Computed values

PET-OMAD-S+D3(BJ) (machine-learned potential) gives delafossite CuScO2 (space group R-3m, #166) a V/N of 12.3 Å^3/atom. In experiments on CuScO2 (R-3m), the volume is 12.75 Å³/atom (diffraction).
r2SCAN gives calcite (CaCO3) a V/N of 12.3 Å^3/atom. As measured, it has a volume of 12.25 Å³/atom (297 K, diffraction).
r2SCAN predicts that fcc Ca ((111) biaxial strain, ε = +2%) has a V/N of 44.5 Å^3/atom. In the lab, unstrained Ca (Fm-3m) shows a volume of 43.93 Å³/atom (298 K, diffraction).
PBE predicts that Cu (space group Fm-3m) has a V/N of 12.0 Å^3/atom. As measured, it has a volume of 11.81 Å³/atom (diffraction).
PBEsol predicts that wurtzite CdS (at a pressure of 6 GPa) has a V/N of 22.9 Å^3/atom. Measurements on CdS (P63mc) at ambient pressure find a volume of 25.12 Å³/atom (diffraction).
LDA gives V2AlC MAX phase (space group P63/mmc) (at 12 GPa) a V/N of 10.9 Å^3/atom.
LDA gives Zn2MgS2Se (space group I-4m2, #119) a V/N of 20.6 Å^3/atom.
PBEsol predicts that CaSiO3 (space group R-3c, #167) has a V/N of 13.6 Å^3/atom. Measurements on CaSiO3 (P-1) find a volume of 13.26 Å³/atom (diffraction).
PET-MAD-S 1.6 (machine-learned potential) gives HfVNb2N4 (space group P-6m2) a V/N of 10.4 Å^3/atom.
PBEsol gives LiRhGa2 (space group Fm-3m) a V/N of 13.4 Å^3/atom. In experiments on it, the volume is 13.55 Å³/atom (diffraction).
PET-OMAD-S (machine-learned potential) predicts that InCuS2 (indium copper sulfide) (space group P3m1, #156) has a V/N of 18.9 Å^3/atom. In experiments on InCuS2 (I-42d), the volume is 21.04 Å³/atom (diffraction).
PET-MAD-S 1.6 (machine-learned potential) gives Ti2CuAl intermetallic (space group I4/mmm, #139) a V/N of 14.8 Å^3/atom.
PBEsol gives Nb (-3% uniaxial deformation along [110]) a V/N of 17.4 Å^3/atom. When unstrained Nb (Im-3m) is measured, the volume is 17.98 Å³/atom (diffraction).
PBE predicts that Hf3Ti (space group Pm-3m) has a V/N of 21.3 Å^3/atom.
LDA gives zinc blende BeSe (space group F-43m, #216) (+1.5% uniaxial deformation along [111]) a V/N of 16.6 Å^3/atom.
PBEsol predicts that ordered In0.5Ga0.5N (space group R-3m, #166) (+1% uniaxial deformation along [0001]) has a V/N of 11.0 Å^3/atom.
PBEsol predicts that YSF (space group R-3m, #166) has a V/N of 18.9 Å^3/atom. In experiments on YSF (P63/mmc), the volume is 19.88 Å³/atom (diffraction).
PET-MAD-S 1.6+D3(BJ) (machine-learned potential) predicts that ordered Mg0.5Hg0.5S (space group P-4m2, #115) (-3% uniaxial deformation along [001]) has a V/N of 23.8 Å^3/atom.
CHGNet 0.3.0 (machine-learned potential) predicts that MgZnO2 (space group P-6m2) (-1% biaxial strain in the (0001) plane) has a V/N of 11.5 Å^3/atom.
PET-OMAD-S (machine-learned potential) gives ScGaN2 (space group R-3m) (+2% biaxial strain in the (0001) plane) a V/N of 10.6 Å^3/atom.
PBEsol predicts that NaNCO (space group R3m, #160) has a V/N of 14.3 Å^3/atom. When it is measured, the volume is 13.93 Å³/atom (diffraction).
PBEsol predicts that IrRhAl2 intermetallic (space group P4/mmm, #123) has a V/N of 13.3 Å^3/atom.
rSCAN predicts that ScInAlN3 (scandium indium aluminum nitride) (space group P3m1, #156) has a V/N of 10.8 Å^3/atom.
r2SCAN gives BaAu2 intermetallic (space group P6/mmm, #191) ((10-10) biaxial strain, ε = -1%) a V/N of 28.1 Å^3/atom. Experiment gives unstrained BaAu2 (P6/mmm) a volume of 27.44 Å³/atom (diffraction).
GFN1-xTB (tight binding) predicts that CSiGe2 (space group P-4m2, #115) has a V/N of 18.0 Å^3/atom.
r2SCAN+rVV10 gives BN (space group P-6m2, #187) a V/N of 8.7 Å^3/atom. In the lab, BN (F-43m) shows a volume of 5.91 Å³/atom (diffraction).
revTPSS predicts that Sc2AlN3 (space group P-3m1) has a V/N of 10.5 Å^3/atom.
LAK predicts that AlBNAs (space group R3m) (+0.8% biaxial strain in the (10-10) plane) has a V/N of 12.8 Å^3/atom.
Stillinger-Weber (force field) gives ordered Cd0.25Hg0.75S (space group Cm, #8) a V/N of 25.1 Å^3/atom.
LDA predicts that CsCl-type HgLi has a V/N of 16.6 Å^3/atom. Experimentally, it has a volume of 17.76 Å³/atom (diffraction).
PBEsol predicts that HfTa2C3 (hafnium tantalum carbide) (space group I4/mmm, #139) has a V/N of 11.3 Å^3/atom.
PBEsol predicts that InGaAlP3 (indium gallium aluminum phosphide) (space group P3m1, #156) (+1.6% uniaxial deformation along [0001]) has a V/N of 22.1 Å^3/atom.